Simulation summary

Crystal & Symmetry & Case & Functional & Remark & Result & measured \\
\hline
CH8AsN3O4 & P21/c & at 2 GPa & r2SCAN+D3(BJ)-ATM & - & atomic volume 8.4 Å^3/atom & CH8AsN3O4 (P21/c) at ambient pressure: volume = 9.58 Å³/atom (295 K, diffraction) \\
Ge$_3$La$_4$Li$_4$Si & C2, #5 & - & DFT-r2SCAN & without LO-TO splitting & highest-frequency Γ mode without LO–TO splitting 481 1/cm & - \\
CmCl$_3$ & P6$_3$/m, #176 & +1.2% shear deformation between [11$\bar{2}$0] and [1$\bar{1}$00] & DFT-PBEsol & - & mean nearest-neighbor separation 2.824 Å; minimum first-shell distance around Cm 2.822 Å; d$_{max}$ (Cm to first-shell neighbours) 2.909 Å & - \\
Cs4MgCdGe2 & C2/m & - & DFT-PBEsol & - & lowest optical phonon frequency at Γ (imaginary shown as negative) 34.37 1/cm & - \\